Calculated properties

With strained cells' stresses (r²SCAN), we obtain for Cu2Al2Te3S in C2, monoclinic a longitudinal modulus, as AMSET was given it of 101 GPa.

Calculations on RbCaF3 in Pnma with r²SCAN, without spin-orbit coupling, over all directions yield an electron effective mass of 0.52 m_e.

With r²SCAN+rVV10, we obtain for a (110)-oriented InSn2S4 surface in Cmmm, orthorhombic a surface energy of 0.24 J/m2.

Calculations on AgInGeSe4 in I-4 with hybrid DFT (HSE06) yield a theoretical band gap of 1.86 eV. Measurements on AgInGeSe4 (tetragonal) find a band gap of 1.58 eV.

Calculations on Y2NpS3 in I4/mmm, tetragonal with DFT (r2SCAN) yield a depth of absorption at 30.4 nm by TDDFT of 19.0 nm, a depth of absorption at 58.4 nm by TDDFT of 15.4 nm, a reflectance at 30.4 nm by TDDFT of 1.57 % and a reflectance at 58.4 nm by TDDFT of 6.1 %.

Calculations on β-Ga2Se3 in Cc with r²SCAN+rVV10 yield a lattice thermal conductivity in its best direction at 300 K by the Boltzmann equation in r2SCAN of 6.36 W/(m K).

Calculations on Bi4SnS7 in P-3m1, trigonal with HSE06+D3 yield a formation energy of -0.39 eV/atom.

Calculations on the (30-32) surface of SrLa2Ga6 in P6/mmm with DFT (r2SCAN) yield a work function of 3.52 eV.

Calculations on SrHf3N4 in R-3m with DFT (r2SCAN) yield a contrast of the reflectance between polarisations at 633 nm of 3 points, a mean ε2 of the transitions between bands from 800 to 2500 nm of 13.6, a mean absorption of a small sphere in water from 700 to 1350 nm of 5.3 μm² per μm³ and a mean absorption of a small sphere in water from 400 to 700 nm of 39.8 μm² per μm³.

With DFT (r2SCAN), we obtain for the (010) surface of LuGe2 in Cmcm a surface energy of 1.07 J/m2.

Calculations on SrCu2Sb2 in P4/nmm, tetragonal with DFT (r2SCAN) yield a shear modulus of 23 GPa and a Young's modulus of 61 GPa.

Calculations on KMnTe2 in I-4m2 with r²SCAN+DMFT at 600 K with a fixed double counting yield a resistivity's change with a tenth of the assumed scattering rate of 9 %, a paramagnet's power factor at 600 K by DMFT of 0.8 μW/(cm K²) and a paramagnet's electronic thermal conductivity at 600 K by DMFT of 3.7 W/(m K).

With hybrid DFT (HSE06), we obtain for ZrOTe in P4/nmm, tetragonal a formation energy of -2.30 eV/atom.

With DFT (r2SCAN), we obtain for TiMn in Pm-3m, cubic a formation energy of -0.12 eV/atom.

Calculations on Rb2IrN2 in P-3m1, trigonal with DFT (r2SCAN) yield a highest vibration at Γ, without the longitudinal shift of 1677 cm⁻¹, a lowest optical vibration of 40 cm⁻¹ and a root-mean-square frequency of the vibrations of 501 cm⁻¹.

Calculations on a (10-11)-oriented Al2WO6 surface in P-31m, trigonal with DFT (r2SCAN) yield a surface energy of 1.55 J/m2.

Calculations on a (0001)-oriented RbK2Ho(PO4)2 surface in P-3m1, trigonal with DFT (r2SCAN) (remark: may be polar) yield a surface energy of 0.85 J/m2.

Calculations on a (013)-oriented Ba2YCu2CoO7 surface in Pmmm, orthorhombic with DFT (r2SCAN) yield a surface energy of 0.89 J/m2.

With r²SCAN+U, we obtain for V2Si2O7 in P-1 a lowest optical vibration at Γ of 117 cm⁻¹.

Calculations on CaAuGa in Pnma with r²SCAN+rVV10 yield a volume of 20.9 Å³/atom. Experiment gives it a volume of 21.31 Å³/atom (diffraction).

Calculations on a (102)-oriented AgZn2AlTe4 surface in I-42m, tetragonal with DFT (r2SCAN) yield an ionization potential of 5.44 eV.

Calculations on Rb2PdF6 in Fm-3m with the Bethe-Salpeter equation for an X-ray absorption spectrum (on r²SCAN's bands) yield a cross-section at the first peak of the F K edge by the Bethe-Salpeter equation of 2.08 Mb.

With the Boltzmann equation for a metal (r²SCAN, scaled by Ziman's formula, with PBEsol's spin-orbit correction), we obtain for Mg2IrCu3 in R-3m, rhombohedral a phonon-limited resistivity at 77 K by Ziman's formula in r2SCAN, with any correction for spin-orbit coupling of 2.64 μΩ cm.

Calculations on Ba2VO4 in P21/c with r²SCAN+U yield a density of 5.33 g/cm³ and an energy above competing phases of -8 meV/atom.

Calculations on Ba8PdAu4 in R-3m with Eliashberg theory (on r²SCAN's linear response, with PBEsol's spin-orbit correction) yield a Sommerfeld coefficient γ in r2SCAN, with any correction for spin-orbit coupling of 22.86 mJ/(mol K²), a superconducting temperature by anisotropic Eliashberg theory in r2SCAN, with any correction for spin-orbit coupling of 0.0 K, an electron-phonon coupling λ of 0.24, a superconducting temperature by isotropic Eliashberg theory of 0.0 K, a product of λ and the phonons' mean square energy in r2SCAN, with any correction for spin-orbit coupling of 12 meV² and a logarithmic mean energy of the phonons that couple in r2SCAN, with any correction for spin-orbit coupling of 5.7 meV.

Calculations on LiNO3 in R-3c, rhombohedral with r²SCAN+rVV10 yield a lattice thermal conductivity along a at 300 K by the Boltzmann equation in r2SCAN of 3.49 W/(m K), a lattice thermal conductivity along b at 300 K by the Boltzmann equation in r2SCAN of 3.49 W/(m K), a lattice thermal conductivity along c at 300 K by the Boltzmann equation in r2SCAN of 3.78 W/(m K), a free path beyond which half of the heat is carried at 300 K by the Boltzmann equation in r2SCAN of 6.3 nm, a mean lattice thermal conductivity with one isotope of each element at 300 K by the Boltzmann equation in r2SCAN of 3.59 W/(m K) and a share of the heat-carrying phonons' scattering that is by four-phonon collisions at 300 K by the Boltzmann equation in r2SCAN of 18.8 %. Experiment gives it a thermal conductivity of 1.35 W/(m K).

Calculations on Co2P5O15 in P2/c with r²SCAN+U (remark: the magnetic order is undecided) yield a largest atomic moment of 2.86 μB, a magnetisation of 0.00 T, a size of the spin polarisation at Fermi level of 0.00 % and a lead of parallel spins over the best other order of -2 meV per magnetic atom.

With DFT (r2SCAN), we obtain for MnSn2O6 in P42/mnm, tetragonal a formation energy of -1.87 eV/atom.

With hybrid DFT (HSE06), we obtain for Sr2YTaO6 in I4/m a theoretical least direct gap of 5.51 eV. Experiment gives Sr2YTaO6 (P21/c) a band gap of 4.7 eV (powder, diffuse reflectance).

Calculations on otavite (CdCO3) in R-3c with hybrid DFT (HSE06) yield a theoretical band gap of 4.83 eV.

Calculations on BaZrTe3 in Pnma with DFT (r2SCAN) yield a density of 5.91 g/cm³, an energy above competing phases of 11 meV/atom and a cohesive energy of 4.38 eV/atom.

With anisotropic Eliashberg theory in r²SCAN, we obtain for Zr3NbC4 in R-3m, rhombohedral a superconducting temperature by anisotropic Eliashberg theory in r2SCAN, with any correction for spin-orbit coupling of 5.2 K.